Compound & Space group & System & experimental value & Method & Remark & Ionisation energy [eV] \\
\hline
GeBi$_{2}$Te$_{4}$ & No. 166 & nanosheet, number of layers: 1 & - & r2SCAN+rVV10 & - & 5.40 \\
GeBrI & No. 156 & nanosheet, 3-layer & - & LDA+SOC & doubtful & 5.28 \\
2H delafossite CuGaO$_{2}$ & - & (11$\bar{2}$0) surface plane, 7.4-Å-thick slab & - & PBE+D3(BJ) & - & 4.64 \\
SnPtS4 & P2/m & sheet, 2 layers & - & HSE06@PBE & - & 6.67 \\
InGaSe$_{2}$ & No. 8 & nanosheet, 3-layer & - & PBEsol+D3 & - & 5.23 \\
ZnCl$_{2}$ & No. 166 & nanosheet, 4-layer & - & RPBE+D3+U & - & 7.89 \\
Hf$_{2}$S$_{3}$Se & No. 8 & nanosheet, number of layers: 1 & - & DFT-LDA & doubtful & 6.16 \\
1T-SnSe$_{2}$ & No. 164 & nanosheet, number of layers: 1 & - & PBE+D3 & - & 6.00 \\
YAgTe$_{2}$ & No. 113 & (1 0 0) surface plane, 17.3-Å-thick slab & - & r2SCAN+rVV10 & - & 5.52 \\
zinc-blende GaN & No. 216 & (1 1 0) surface plane, 8.0-Å-thick slab & GaN (P63mc): ionisation energy = 7.5 eV (p-type; sum of electron affinity and band gap) & GGA-PBEsol & - & 5.81 \\
Al$_{2}$PAs & No. 31 & (1 1 0) surface plane, 3.4-Å-thick slab & - & GGA-PBE & - & 5.57 \\
cubic GaSb & - & (1 1 0) surface plane, 13.0-Å-thick slab & ionisation energy = 4.91 eV ((110) face) & PBE+D3(BJ) & - & 4.47 \\
LiAlS$_{2}$ & No. 160 & (11$\bar{2}$0) surface plane, 5.7-Å-thick slab & - & PBE+D3(BJ) & - & 6.20 \\
Sc$_{2}$Se$_{3}$ & No. 62 & (0 1 0) surface plane, 5.7-Å-thick slab & - & HSE06 hybrid DFT & - & 6.43 \\
beta-Si$_{3}$N$_{4}$ & - & (0001) surface plane, 4.4-Å-thick slab & - & AM05 & - & 5.76 \\
Ge2SSe & P21/m & sheet, 2 layers & Ge2SSe (alloy, Pnma): ionisation energy = 5.6 eV (XPS) & DFT-LDA & - & 4.59 \\
YSc4N5 & C2/m & (100) surface, 9.4 Å film & - & GGA-PBE & - & 3.77 \\
matlockite-type CaHBr & - & nanosheet, 3-layer & - & PBE+D3(BJ) & - & 6.78 \\
Y2PtPdBi2 & R3m & (11-20) surface, 4.7 Å film & - & GGA-PBE & - & 3.23 \\
alpha-SnSe & Pnma & sheet, 3 layers & SnSe (orthorhombic (GeS-type, Pnma)): ionisation energy = 4.92 eV ((100) face, XPS secondary cut-off) & HSE06@PBE & - & 4.61 \\
1T-HfSe$_{2}$ & No. 164 & nanosheet, 4-layer & - & WC & - & 5.51 \\
Ga$_{2}$O$_{3}$ & - & (100)-oriented film, with a thickness of about 12 Å & - & GGA-PBE & - & 7.04 \\
Al$_{4}$P$_{3}$As & No. 160 & (11$\bar{2}$0) surface plane, 9.8-Å-thick slab & - & BLYP & - & 5.34 \\
InTe & - & neutral point defect $\mathrm{V_{Te}}$ in a sheet, simulation box of 36 atoms & - & AM05 & - & 5.13 \\
BaSeS$_{3}$ & No. 11 & (0 0 1) surface plane, 6.8-Å-thick slab & - & GGA-PBEsol & - & 4.95 \\
chalcopyrite MgSnAs$_{2}$ & - & (1 1 0) surface plane, 10.8-Å-thick slab & - & rSCAN & - & 5.46 \\
ZnSe & - & (10$\bar{1}$0)-oriented film, ~14 Å thick, outermost Se replaced by Te & - & GGA-PBEsol & - & 4.88 \\
baddeleyite-type TiO$_{2}$ & - & (0 0 1) surface plane, 4.9-Å-thick slab & TiO2 (P42/mnm): ionisation energy = 7.57 eV (single crystal, (001) face, UPS work function plus XPS valence-band edge) & GGA-PBE & - & 7.53 \\
CuPt-ordered GaAlAs$_{2}$ & No. 160 & (11$\bar{2}$0) surface plane, 10.0-Å-thick slab & - & HSE06@PBE & - & 5.49 \\
zinc-blende SiGe & No. 216 & (1 1 0) surface plane, 5.9 Å slab, dangling bonds saturated with H & - & WC & - & 4.42 \\
MgZn2S2Se & P3m1 & (11-20) surface, 5.9 Å film & - & PW91 & - & 5.91 \\
InAlO$_{3}$ & No. 9 & (0 1 0) surface plane, 6.1-Å-thick slab & - & GGA-PBEsol & - & 6.51 \\